formula; symmetry; case; experiment; method; remark; highest optical phonon frequency at Γ [cm-1]
ordered Si0.5Ge0.5; P21/m; (001) biaxial strain, ε = +2%; Si0.5Ge0.5 (diamond-type random alloy, Fd-3m): highest zone-centre phonon = 490 cm⁻¹ (film, 300 K, Raman scattering); LDA; without LO-TO splitting; 483
SnSiO4; Cmmm; -; -; PBEsol; without LO-TO splitting; 826
zinc-blende CdS; F-43m; -; CdS (F-43m): highest zone-centre phonon = 246 cm⁻¹ (film, 4.1 nm, 100 K, in situ resonant Raman); PBEsol; without LO-TO splitting; 232
Zn7S4Se3; R3m; -; -; PET-OMat-S (machine-learned potential); without LO-TO splitting; 319
WMo; Cmmm; -; -; PBEsol; without LO-TO splitting; 252
Sr3Al3Si2TaO14; P321; -; -; PBEsol; without LO-TO splitting; 976
Li2PdGa; F-43m; -; -; PBE; without LO-TO splitting; 405
InAlO3; Pm-3m; with the lattice vectors of LaAlO3; -; MACE-MPA-0 (machine-learned potential); without LO-TO splitting; 610